[r²SCAN] Ti8Mo2NiPd [I4/mmm, No. 139]: electronic density of states near the Fermi level (within about 0.4 eV) = 1.274 states/eV per atom
[PBEsol] Sr2WMoO8 [I-4]: static dielectric constant = 10
[HSE06] CsNa2BN2 [I4/mmm, No. 139]: theoretical minimum direct energy gap = 3.793 eV
[LDA] ScInN2 [R-3m], at 8 GPa: average volume per atom = 11 A^3/atom
[PBEsol] Al3P2As [Imm2, No. 44], +1.6% biaxial strain in the (001) plane: strain-induced change in total energy = 3.864 meV per atom, avg. in-plane stress (+ = tension) = 1.813 GPa
[r²SCAN] Pb5C4Ge [I-4m2, No. 119], +1% biaxial strain in the (001) plane, other dimensions held: electronic density of states near the Fermi level (within about 0.2 eV) = 0.137 states/eV per atom, strain-induced change in total energy = 2.178 meV per atom, avg. in-plane stress (+ = tension) = 1.613 GPa
[MGGAC] CsLiS [P-6m2, No. 187] (remark: doubtful): reciprocal of the direction-averaged inverse hole effective mass = 1.538 mₑ
[rMGGAC] Al3BN4 [P-43m, No. 215], at 4.5 GPa: theoretical bandgap energy = 4.2 eV
[GFN1-xTB (tight binding)] ordered AlP0.5As0.25Sb0.25 [R3m, No. 160], -1.5% biaxial strain in the (0001) plane: average volume per atom = 22 A^3/atom
[r²SCAN] InVO4-I (remark: without LO-TO splitting): ω_max(Γ) = 975 cm-1 [experiment: InVO4 (Cmcm): highest zone-centre phonon 918 cm⁻¹ (Raman)]
[PBEsol] ErPtBi [F-43m, No. 216], -1% biaxial strain in the (001) plane: mean magnitude of the group velocity on the Fermi surface = 0.695 10⁵ m/s, spin polarisation near the Fermi level = -90.67 %, maximum atom-resolved spin moment = 2.634 μ_B, avg. in-plane stress (+ = tension) = -1.531 GPa
[PBEsol] PdPbCl6 [R-3m, No. 166]: formation enthalpy = -0.7 eV atom⁻¹
[r²SCAN] Sn2ZrS2Se4 [P-3m1, No. 164], on the lattice of Sn2TiS2Se4: theoretical bandgap energy = 0.6 eV
[PET-OMat-S (machine-learned potential)] LaAg2SnGe [I4mm, No. 107]: lowest optical-branch frequency at the BZ center (negative for an imaginary mode) = 38.21 cm-1
[GAM] Ba3Sr3As2PBr3 [Cm, No. 8] (remark: doubtful): average electron effective mass = 0.49 mₑ
[PBEsol] ZrHfAlC [P-3m1, No. 164]: bulk modulus K = 138 GPa